DFT results

Q: What does PBEsol give for BaCClNS in P2₁/m, no. 11?
A: The lattice parameter a is 5.830 Å, the length of lattice vector b is 4.598 Å, the lattice constant c is 8.607 Å and the angle between the a and c axes of the conventional cell is 98.97 degrees.
Experiment gives it a = 5.886, b = 4.658, c = 8.644 Å (single crystal, single-crystal X-ray diffraction, on the paper's own axes).

Task: estimate the PBEsol result for alpha-quartz SiO2 in P3221.
Answer: lattice parameter a 4.951 Å, lattice constant c 5.452 Å, density 2.587 g cm⁻³, average nearest-neighbor distance ⟨dNN⟩ 1.630 Å and separation of the closest pair of atoms 1.630 Å
Experiment gives it a = 4.913, c = 5.405 Å (low quartz (α quartz)) and a density of 2.65 g/cm³ (β-quartz (low-temperature form, trigonal), 293 K).